We ran r2SCAN meta-GGA on hexagonal Ba3YN3 [P63/mmc, no. 194] (remark: the magnetic order is undecided) and found that its highest magnetic moment on any atom is 0.21 μ_B, its magnetization is 0.00 T, its magnitude of the spin polarisation P at the Fermi energy is 0.00 % and its lowest energy among non-FM spin configurations, referenced to FM is -6 meV per magnetic atom.
When tetragonal SrSc2O2 [I4/mmm, no. 139] is calculated with r2SCAN meta-GGA, the highest magnetic moment on any atom is 0.10 μ_B, the magnetization is 0.02 T and the magnitude of the spin polarisation P at the Fermi energy is 4 %.
We ran r2SCAN+U on Sr2CrOsO6 [P4/mcc] and found that its highest magnetic moment on any atom is 2.30 μ_B, its magnetization is 0.00 T and its lowest energy among non-FM spin configurations, referenced to FM is -244 meV per magnetic atom. Experiment gives Sr2CrOsO6 (R-3) an ordered moment of 2.03 μB (for Cr, 2 K, neutron powder diffraction) and a saturation moment per atom of 0.022 μB (polycrystal, 4.5 K, vibrating-sample magnetometry up to 35 T).
We ran r2SCAN meta-GGA on Y2Ni2S5 [Cmc21] and found that its highest magnetic moment on any atom is 1.33 μ_B and its magnetization is 0.00 T.
When hexagonal Ba5Bi3 [P63/mcm, no. 193] is calculated with r2SCAN+rVV10 (remark: the magnetic order is undecided), the highest magnetic moment on any atom is 0.06 μ_B and the magnetization is 0.03 T.
We ran r2SCAN meta-GGA on monoclinic FeHf2ZrN5 [Cm, no. 8] and found that its highest magnetic moment on any atom is 3.14 μ_B, its magnetization is 0.01 T and its magnitude of the spin polarisation P at the Fermi energy is 20 %.
When triclinic BaBiCuF7 [P-1, no. 2] is calculated with r2SCAN meta-GGA (remark: the magnetic order is undecided), the highest magnetic moment on any atom is 0.78 μ_B, the magnetization is 0.08 T and the lowest energy among non-FM spin configurations, referenced to FM is 0.0 meV per magnetic atom.
We ran r2SCAN+U on DyNiPtO4 [P4/mmm] (remark: 4f moments left out) and found that its highest magnetic moment on any atom is 1.03 μ_B, its magnetization is 0.05 T, its magnitude of the spin polarisation P at the Fermi energy is 59 % and its lowest energy among non-FM spin configurations, referenced to FM is 9 meV per magnetic atom.
When orthorhombic Cu2Ru2O5 [Pna21, no. 33] is calculated with r2SCAN meta-GGA, the highest magnetic moment on any atom is 0.55 μ_B, the magnetization is 0.00 T, the magnitude of the spin polarisation P at the Fermi energy is 0.00 % and the lowest energy among non-FM spin configurations, referenced to FM is -20 meV per magnetic atom.
We ran r2SCAN+U on monoclinic MnTcO3 [C2/c, no. 15] and found that its highest magnetic moment on any atom is 4.09 μ_B, its magnetization is 0.00 T and its lowest energy among non-FM spin configurations, referenced to FM is -184 meV per magnetic atom.
When MnCoIr2 [P4/mmm] is calculated with r2SCAN meta-GGA, the highest magnetic moment on any atom is 3.61 μ_B, the magnetization is 0.22 T, the magnitude of the spin polarisation P at the Fermi energy is 47 % and the lowest energy among non-FM spin configurations, referenced to FM is -85 meV per magnetic atom.
We ran r2SCAN+U on hexagonal MnHfO3 [P63cm, no. 185] (remark: the magnetic order is undecided) and found that its highest magnetic moment on any atom is 4.07 μ_B, its magnetization is 0.32 T and its lowest energy among non-FM spin configurations, referenced to FM is -68 meV per magnetic atom.
We ran r2SCAN+U on orthorhombic CoMnAlO4 [Imma, no. 74] and found that its highest magnetic moment on any atom is 3.36 μ_B, its magnetization is 0.00 T and its lowest energy among non-FM spin configurations, referenced to FM is -42 meV per magnetic atom.
When W4CrSi3 [I4/mcm] is calculated with r2SCAN meta-GGA, the highest magnetic moment on any atom is 1.98 μ_B, the magnetization is 0.00 T, the magnitude of the spin polarisation P at the Fermi energy is 0.00 % and the lowest energy among non-FM spin configurations, referenced to FM is -149 meV per magnetic atom.
We ran HSE06+D3 on CoHfS3 [P-3m1] (remark: the magnetic order is undecided) and found that its highest magnetic moment on any atom is 2.37 μ_B and its magnetization is 0.00 T.
When monoclinic MnScF6 [C2/c, no. 15] is calculated with r2SCAN+U, the highest magnetic moment on any atom is 3.34 μ_B, the magnetization is 0.43 T and the lowest energy among non-FM spin configurations, referenced to FM is 4 meV per magnetic atom.
We ran r2SCAN meta-GGA on tetragonal ZrNb3Mn8 [P-4m2, no. 115] and found that its highest magnetic moment on any atom is 3.12 μ_B, its magnetization is 0.00 T and its magnitude of the spin polarisation P at the Fermi energy is 0.00 %.
We ran r2SCAN+rVV10 on cubic BiMoO3 [Fd-3m, no. 227] and found that its highest magnetic moment on any atom is 1.09 μ_B, its magnetization is 0.34 T, its magnitude of the spin polarisation P at the Fermi energy is 91 % and its lowest energy among non-FM spin configurations, referenced to FM is 28 meV per magnetic atom.
When tetragonal Zr2AgSi [P4/n, no. 85] is calculated with r2SCAN meta-GGA (remark: the magnetic order is undecided), the highest magnetic moment on any atom is 0.13 μ_B, the magnetization is 0.04 T, the magnitude of the spin polarisation P at the Fermi energy is 3 % and the lowest energy among non-FM spin configurations, referenced to FM is 3 meV per magnetic atom.
We ran r2SCAN meta-GGA on monoclinic Ti3Ta3Mn6Ge5Si [Pm, no. 6] and found that its highest magnetic moment on any atom is 3.21 μ_B, its magnetization is 0.70 T, its magnitude of the spin polarisation P at the Fermi energy is 9 % and its lowest energy among non-FM spin configurations, referenced to FM is 34 meV per magnetic atom.
When orthorhombic Mn5Ge2SiB [Cmcm, no. 63] is calculated with r2SCAN meta-GGA, the highest magnetic moment on any atom is 2.77 μ_B, the magnetization is 1.39 T, the magnitude of the spin polarisation P at the Fermi energy is 31 % and the lowest energy among non-FM spin configurations, referenced to FM is 40 meV per magnetic atom.
When monoclinic CoMo2S4 [C2/m, no. 12] is calculated with r2SCAN meta-GGA, the highest magnetic moment on any atom is 1.89 μ_B, the magnetization is 0.00 T, the magnitude of the spin polarisation P at the Fermi energy is 0.00 % and the lowest energy among non-FM spin configurations, referenced to FM is -9 meV per magnetic atom. Experimentally, CoMo2S4 (Cc) has an ordered moment of 2.14 μB (for Co, at a low temperature, by neutron diffraction, on a powder).
When orthorhombic VSe5 [Cmcm, no. 63] is calculated with r2SCAN+rVV10, the highest magnetic moment on any atom is 1.22 μ_B, the magnetization is 0.00 T, the magnitude of the spin polarisation P at the Fermi energy is 0.00 % and the lowest energy among non-FM spin configurations, referenced to FM is -9 meV per magnetic atom.
When Ba5PbNb2S10 [Fmm2] is calculated with r2SCAN meta-GGA (remark: the magnetic order is undecided), the highest magnetic moment on any atom is 0.19 μ_B, the magnetization is 0.00 T, the magnitude of the spin polarisation P at the Fermi energy is 0.00 % and the lowest energy among non-FM spin configurations, referenced to FM is -2 meV per magnetic atom.